C1 N3 Ti4 (R-3m, rhombohedral), oxygen substitutional on nitrogen (ON) (site 2 of 2), with 16.7% oxygen by GGA-PBEsol => DOS within ~0.4 eV of E$_{F}$ 0.431 states/eV per atom
Ge1 Hf1 Te4(110) (Cmc2$_{1}$, orthorhombic), 7.7-Å-thick slab by vdW-DF-cx => VBM depth below vacuum 4.76 eV
MoSeS (P-3m1) by r2SCAN0 => calculated largest spacing between adjacent energy levels near the Fermi level 1.763 eV, calculated energy of the lowest unoccupied state relative to the highest occupied state 1.763 eV; vs measured: MoSeS (P3m1): optical gap = 1.78 eV (film, 1 layer, 0 K, photoluminescence of the neutral exciton)
In2AlN3 (Cmc21), (100) surface, 15.3 Å film by PW91 (remark: doubtful: it includes the strain energy of another functional's geometry) => specific surface energy 1.50 J/m^2
Ga2 Se1 Te1 (R3m, rhombohedral), two-dimensional structure, 4-layer by PBEsol+D3 (remark: doubtful) => electron affinity 3.85 eV
Nb2Pt2SSe7 (Pm) by PBE+D3(BJ) => density 7.906 g/cc, average distance from each atom to its closest neighbor 2.502 angstrom, unit-cell edge length a 6.032 angstrom, lattice constant b 3.543 angstrom, c lattice constant 11.41 angstrom, conventional-cell β 90.67 degrees
chalcopyrite CdGeP$_{2}$(110), 8.1-Å-thick slab by GGA-PBE => VBM depth below vacuum 5.31 eV
C2 Mo1 N4 Ta4 W1 (Cm, monoclinic) by GGA-PBEsol => formation energy per atom -0.96 eV per atom
Bi2 Sb2 Se3 Te3(010) (C2/m, monoclinic), 6.3-Å-thick slab by LDA => VBM depth below vacuum 4.74 eV
C1 Ge1 Si2 (P6$_{3}$mc, hexagonal) by GGA-PBE => unit-cell edge length a 3.471 angstrom, c lattice constant 11.87 angstrom
Ca2 In1 Pd2 (C2/c, monoclinic) by GGA-PBEsol => cell volume per atom 22.4 Å³/atom
Ga3 In1 Li4 Se8 (R3m, rhombohedral) by GGA-PBE => cell volume per atom 24.9 Å³/atom